crystal, space group, theory, volume per atom [Å3/atom], measured
Au3TaTe4, P-43m, r2SCAN+rVV10, 30.0, -
GeTe4Zr, Cmc2_1, r2SCAN+rVV10, 29.9, "volume 29.04 Å³/atom (150 K, diffraction)"
La3CoGaS7, P63, r2SCAN meta-GGA, 22.8, "volume 22.42 Å³/atom (173 K, diffraction)"
BN2Ti4, Cmcm, r2SCAN meta-GGA, 11.0, -
stannite-type CuInS4Zn2, -, r2SCAN meta-GGA, 20.4, -
O4TaTi, I4_1md, r2SCAN+U, 11.4, -
monoclinic O3RbTa, -, r2SCAN meta-GGA, 16.7, volume 16.53 Å³/atom (diffraction)
Rb3NaBe2F8, P-3m1, r2SCAN meta-GGA, 15.1, volume 15.75 Å³/atom (diffraction)
Ge(PO4)F, Pnma, r2SCAN meta-GGA, 10.9, -
AuNa5P2, P6_3/mmc, r2SCAN meta-GGA, 23.3, -
Na2P2S6, P2_1/m, r2SCAN meta-GGA, 24.1, -
B1 GaN, -, r2SCAN meta-GGA, 9.4, GaN (P63mc): volume 11.52 Å³/atom (diffraction)
CrCuO6Te, P4_2nm, r2SCAN meta-GGA, 10.3, -
AlBa2Cu2F11, P3_2, r2SCAN meta-GGA, 13.6, -
BiGeTe3, C2/m, r2SCAN+rVV10, 32.1, -
Al3IrSi2Y3, P-62m, r2SCAN meta-GGA, 19.3, -
CdV2(P2O7)2, P-1, r2SCAN+U, 11.9, volume 11.79 Å³/atom (diffraction)
O8Se2SrTl2, R-3m, r2SCAN meta-GGA, 16.4, -
LiCaMgSiN3, C2/m, r2SCAN meta-GGA, 11.6, -
AgS3Ta, Cmcm, r2SCAN meta-GGA, 18.6, volume 18.39 Å³/atom (diffraction)
Al7CoCu2, P4/mnc, r2SCAN meta-GGA, 14.3, -
CaCo4Cu3O12, Im-3, r2SCAN meta-GGA, 8.8, -
La5Mo2O12, P1, r2SCAN+U, 15.5, -
brucite H2MgO2, -, r2SCAN+rVV10, 7.8, volume 8.20 Å³/atom (diffraction)